Simulation summary

Formula  Space group  Case  Functional  Remark  Result  measured
cubic BaF₂  Fm3̄m  Pb substitutional on Ba (Pb_Ba), site fraction 1/8  HSE06@PBE  -  calculated widest gap near the Fermi level 7.348 eV; calculated gap between filled and empty levels 7.348 eV  undoped BaF2 (Fm-3m): band gap = 10.6 eV (probably a direct gap, at 298 K, by two-photon absorption)
InGa₂P₂Sb  P3m1  Mg substitutional on In (Mg_In), site fraction 1/4  vdW-DF-C09  -  density of states within about 0.4 eV of the Fermi level 0.125 states/eV per atom  -
IrPtSi2  Pmn21  (100) surface, 3.5 Å film  vdW-DF-cx  -  density of states within about 0.4 eV of the Fermi level 0.622 states/eV per atom  -
ordered Ge₀.₃Si₀.₇  Cm  In substitutional on Ge (In_Ge) (site 2 of 3), 11.1% In substitution  GGA-PBE  -  calculated gap between filled and empty levels 0.000 eV  -
SrEuSi₂Ge₂  Imm2  -  r²SCAN  doubtful: it includes the strain energy of another functional's geometry  energy of mixing from SrEuGe4 and SrEuSi4 in the I-4m2 structure 15.93 meV/atom  -
Pt2PdAu  Pmm2  -  GGA-PBE  -  volume 16.1 Å³/atom  -
WS₂  P6₃/mmc  sheet, N = 2 layers  GGA-PBEsol  -  electron affinity 3.99 eV  WS2 (R3m): electron affinity = 3.62 eV (film, 1 layer, inverse photoemission with UPS)
InScNP (112̄0)  R3m  film thickness 5.6 Å  GGA-PBEsol  -  calculated band gap 0.98 eV  -
Mg₂Si (111)  Fm3̄m  film thickness 14.6 Å  RPBE  -  ionization energy 3.19 eV  -
CuCoAl2  P4/mmm  neutral Co-on-Al antisite, 32-atom cell, from the pure elements  GGA-PBE  doubtful: it includes the strain energy of another functional's geometry  defect formation energy 0.95 eV  -
ordered W₀.₅Mo₀.₅N (100)  Imm2  film thickness 8.6 Å  LDA  doubtful: it includes the strain energy of another functional's geometry  surface energy 2.54 J/m2  -
ordered Si₀.₅Ge₀.₅ (001)  Pmma  d_slab = 11.0 Å, hydrogen termination  LDA  -  distance between the film's outermost nuclei other than H 9.501 Å; shortest distance between two atoms other than H 2.351 Å  -
β-Si3N4  P63/m  neutral Li interstitial, 42-atom cell, N-rich  SevenNet-l3i5+D3(BJ) (machine-learned potential)  -  defect formation energy -1.24 eV  -
Hf₂TiSnS₈  Pm  sheet, 1L  HSE03  -  ionization energy 6.82 eV  -
PbCdSe₂  Pmn2₁  -  PET-OMat-S (machine-learned potential)  without LO-TO splitting  top optical phonon 159 cm-1  -
monoclinic HfO2  P21/c  neutral O vacancy (4-fold site), 24-atom cell, Hf-rich  GGA-PBE  -  defect formation energy 0.99 eV  -